crystal	space group	system	method	remark	result	experimental value
Cu2BaSiSe2Te2	C2	-	PET-OMat-S (machine-learned potential)	-	bulk modulus B 30 GPa	-
Cs4SSe	R-3m	-	DFT-r2SCAN	-	unit-cell edge length a 5.869 Å; lattice parameter c 28.78 Å; ρ 3.729 g/cc; ⟨dNN⟩ 3.558 Å; average nearest-neighbor distance around Cs (CN = 4) 3.595 Å	-
Sn2Pd2Ba	C2/m	+2.4% uniaxial strain along [100]	r2SCAN+SOC	-	D(E) averaged from about 0.2 eV below to about 0.2 eV above EF 0.512 states/eV per atom	-
CdHf5	P4/mmm	-1% uniaxial strain along [100]	SevenNet-l3i5 (machine-learned potential)	-	volume per atom 22.3 Å³/atom	-
Ta5NbN6	P-6	-	PET-OMAD-S (machine-learned potential)	-	enthalpy of formation -1.32 eV atom⁻¹	-
ZnTi3C	Pm-3m	-	DFT-HSE06	-	bulk modulus B 166 GPa	-
monoclinic arsenic triselenide	-	-3% uniaxial strain along [001]	DFT (LDA)	doubtful: it relaxed to a cell whose proportions differ from the given one's by over 8%	E(ε) − E(0) 6.101 meV/atom; uniaxial stress (+ tensile, − compressive) -2.810 GPa	-
Mg4ZnS5	R3m	-	AM05	-	electron effective mass 0.24 m0	-
karelianite (vanadium sesquioxide)	-	+1% biaxial strain in the (11-20) plane	DFT-HSE06	doubtful: it relaxed to a cell whose proportions differ from the given one's by over 8%	theoretical energy band gap 1.13 eV	unstrained V2O3 (C2/c): band gap 0.6 eV (at an unstated temperature)
PtKRbH2	R3m	-	r2SCAN+rVV10	-	theoretical lowest direct band-gap energy E_dir 2.365 eV	-
SrGeN2	I-42d	-	PET-OMat-S+D3(BJ) (machine-learned potential)	-	lowest zone-centre optic mode frequency (negative when imaginary) 121.1 1/cm	-
Ni3Cu3Li2	Fmmm	-	DFT-PBEsol	-	D(E) averaged from about 0.4 eV below to about 0.4 eV above EF 0.909 states/eV per atom; GH 50.48 GPa; E_Hill 134.4 GPa; highest Γ-point phonon frequency of the simulation cell 472.7 1/cm; isotropic Poisson ratio (VRH) 0.331; polycrystalline longitudinal sound velocity 5.235 km s⁻¹	-